[HSE06] Mg2CdZn2O5 (#160): theoretical band gap = 2.18 eV
[MACE-MPA-0 (machine-learned potential)] Sc3SnO (Pm-3m): longitudinal speed of sound in a polycrystal = 5.812 km/s, transverse speed of sound in a polycrystal = 3.163 km/s, elastic Debye temperature = 399.4 K
[HSE06] CsAgSnCl6 (#149), [11-20], [1-100] shear strain component = +2.25%: theoretical smallest direct gap = 3.316 eV
[HSE06] Mo2VN3 (#38): volume = 9.4 Å³ per atom
[GGA-PBEsol] KVI3 (P63/mmc) (remark: not the ground state): volume = 35.9 Å³ per atom
[HSE06] GeN (#58): theoretical band gap = 2.01 eV
[SevenNet-l3i5 (machine-learned potential)] Ti6NbV2Zn3 (#65): transverse speed of sound in a polycrystal = 2.214 km/s, elastic Debye temperature = 296.8 K
[LDA] BeCu2GeS4 (#121): volume = 16.4 Å³ per atom
[GGA-PBEsol] Bi2O2Se (I4/mmm), +3% biaxial strain in the (110) plane: lattice constant a = 3.901 Å, lattice constant c = 12.51 Å, density = 9.232 g/cm³, mean distance to the nearest neighbour = 2.519 Å, shortest distance from O to its first shell of neighbours = 2.331 Å, longest distance from O to its first shell of neighbours = 2.331 Å; vs measured: unstrained Bi2O2Se (body-centred tetragonal layered, I4/mmm): a = 3.89 Å (X-ray diffraction)
[HSE06+BSE] YHBrI (#186), +2% axial strain along [0001] at fixed cross-section: binding energy of the lowest direct exciton = 0.456 eV, refractive index at 589 nm with excitons = 2.437
[HSE06+D3(BJ)] S (#20): volume = 24.2 Å³ per atom; vs measured: S (Fddd): volume 25.52 Å³/atom (diffraction)
[GGA-PBEsol] Sm2ZnGa (P4/mmm): density = 7.610 g/cm³, mean distance to the nearest neighbour = 3.133 Å, lattice constant a = 3.620 Å, lattice constant c = 7.256 Å, mean distance from the Ga site to its 14 nearest neighbours = 3.341 Å